DFT results

1. trigonal Sr3Hf2PbO9 (space group P-3m1): SevenNet-0 (machine-learned potential) formation energy per atom -2.82 eV atom⁻¹
2. monoclinic ordered WS0.5Se1.5 (space group P2_1/m): PET-OMat-S+D3(BJ) (machine-learned potential) formation energy per atom -0.65 eV atom⁻¹
3. trigonal In6Sb5N (space group P31m): PBEsol formation energy per atom 0.01 eV atom⁻¹
4. klockmannite cupric selenide (space group P6_3/mmc): LDA formation energy per atom -0.10 eV atom⁻¹; vs experiment: formation enthalpy -40 kJ/mol (hexagonal)
5. tetragonal cadmium oxyorthosilicate (space group P4/nmm): RPBE (remark: doubtful: it includes the strain energy of another functional's geometry) formation energy per atom -1.48 eV atom⁻¹
6. monoclinic PtPd2RuSi4 (space group Pm): PBE formation energy per atom -0.61 eV atom⁻¹
7. tetragonal Sr2HfZrO6 (space group P4/mmm): MACE-MPA-0 (machine-learned potential) formation energy per atom -3.44 eV atom⁻¹
8. trigonal Ni4Bi3Sb (space group P-3m1), P-3m1-type order, 25% pairs of dissimilar atoms: PBEsol formation energy per atom -0.12 eV atom⁻¹
9. orthorhombic Pr12Mn5Bi (space group Immm): PBE formation energy per atom 0.06 eV atom⁻¹
10. monoclinic Ti4RuNi3Si4 (space group Pm): optB86b-vdW (remark: doubtful: it includes the strain energy of another functional's geometry) formation energy per atom -0.81 eV atom⁻¹
11. rutile titanium(IV) oxide: PBE (remark: doubtful: it includes the strain energy of another functional's geometry) formation energy per atom -2.99 eV atom⁻¹; vs experiment: formation enthalpy -218 kcal/mol (rutile)
12. cubic Co3PbN (space group Pm-3m): revPBE (remark: doubtful) formation energy per atom 0.31 eV atom⁻¹
13. cubic CaTi2SnO6 (space group Fm-3m): PBEsol formation energy per atom -2.76 eV atom⁻¹
14. orthorhombic NbTi3O8 (space group C222): MACE-MPA-0 (machine-learned potential) formation energy per atom -3.06 eV atom⁻¹
15. ScP (space group P63/mmc): PBEsol formation energy per atom -1.27 eV atom⁻¹; vs experiment: ScP (Fm-3m): formation enthalpy -343 kJ/mol (298 K, Knudsen effusion at 1767-2209 K)
16. tetragonal TiAgAl2 (space group P4/mmm): PBE formation energy per atom -0.30 eV atom⁻¹
17. cubic PbCaHfSnO6 (space group F-43m): LAK (remark: doubtful: it includes the strain energy of another functional's geometry) formation energy per atom -2.68 eV atom⁻¹
18. monoclinic SnPtS4 (space group P2/m): LDA (remark: doubtful: it includes the strain energy of another functional's geometry) formation energy per atom -0.55 eV atom⁻¹
19. monoclinic Sn2Zn3SSe4 (space group Cm): r2SCAN formation energy per atom -0.46 eV atom⁻¹
20. hexagonal WZrS2Te2 (space group P-6m2): r2SCAN (remark: doubtful: it includes the strain energy of another functional's geometry) formation energy per atom -0.67 eV atom⁻¹
21. trigonal H2Sb2TiO6 (space group P-3m1): PBE (remark: doubtful: it includes the strain energy of another functional's geometry) formation energy per atom -1.03 eV atom⁻¹
22. tetragonal ordered RuGe0.5Si0.5 (space group P4/mmm): WC (remark: doubtful: it includes the strain energy of another functional's geometry) formation energy per atom -0.44 eV atom⁻¹
23. trigonal ordered Ge0.2Si0.8C (space group P3m1): PBEsol formation energy per atom -0.14 eV atom⁻¹
24. RuNiSi2 (space group Pmn21): r2SCAN formation energy per atom -0.60 eV atom⁻¹